First-principles data

formula	space group	system	theory	remark	result	expt.
MgCd4Se3Te2	Cm	Ga_Cd (site 4 of 4), 1-in-12 replacement	DFT (PBE)	doubtful: it includes the strain energy of another functional's geometry	energy of substitution 0.78 eV	-
ZrOS	P213	N substituting for O, 12.5% N	DFT (PBE)	doubtful: the moment doesn't fit the electron count, so bands are partly filled on this k-mesh	net spin magnetization integrated over the cell 0.840 Bohr magnetons; largest on-site spin moment 0.244 Bohr magnetons	-
Zn3SeTe2	P3m1	-	RPBE	-	hole conductivity effective mass (directional harmonic mean) 0.218 m₀	-
Ti2Ru2IrRhAl2	I4mm	Ni_Ir, 1-in-4 replacement	DFT (PBEsol)	-	energy of substitution 1.06 eV	-
CoNi4Si10	Immm	-	DFT (r2SCAN)	-	mean density of states in a window of roughly ±0.4 eV centred on EF 0.197 states/eV per atom	-
TaNb3C4	Pm-3m	-	DFT-LDA	-	mean density of states in a window of roughly ±0.4 eV centred on EF 0.336 states/eV per atom; alloy formation enthalpy from the Fm-3m parent compounds TaC and NbC -2.285 meV per atom	-
CdZn7S8	P3m1	-	r2SCANh	-	computed widest gap in the density of states around EF 2.795 eV; computed HOMO-LUMO gap 2.795 eV	-
InGaSb2	P3m1	-	PET-OMat-S+D3(BJ) (machine-learned potential)	-	volume 32.0 A^3/atom	-
NaBa3N	P63/mmc	(11-20) surface, 8.3 Å thick layer	r2SCAN+D3(BJ)	-	work function Φ 2.58 eV	-
W3Mo5N8	Cm	neutral N vacancy (site 3 of 6), 32-atom cell, from the pure elements	DFT (r2SCAN)	-	E_form 2.17 eV	-
α-tungsten monoboride	-	(110) surface, 5.5 Å thick layer	DFT (PBE)	-	work function Φ 4.62 eV	-
CuAl2-type chromium diantimonide	I4/mcm	(101) surface, 4.3 Å thick layer	DFT-LDA	doubtful: it includes the strain energy of another functional's geometry	surface formation energy 0.96 J/m^2	-
PtFeCo3Ni3	C2/m	-	PET-OMat-S (machine-learned potential)	-	volume 11.7 A^3/atom	-
alpha-germanium monosulfide	-	two-dimensional structure, 4 layers thick	DFT (r2SCAN)	-	ionization potential (IP) 5.23 eV	GeS (orthorhombic (GeS-type, Pnma)): ionisation energy 5.7 eV (photoemission)
rock-salt barium telluride	Fm-3m	(110) surface, 10.0 Å thick layer	DFT (PBE)	-	ionization potential (IP) 4.07 eV	BaTe (cubic, Fm-3m): ionisation energy 4.8 eV (298 K, photoelectric threshold)
Re2AlB2	Cmmm	(110) surface, 8.8 Å thick layer	DFT-LDA	-	mean density of states in a window of roughly ±0.2 eV centred on EF 0.559 states/eV per atom	-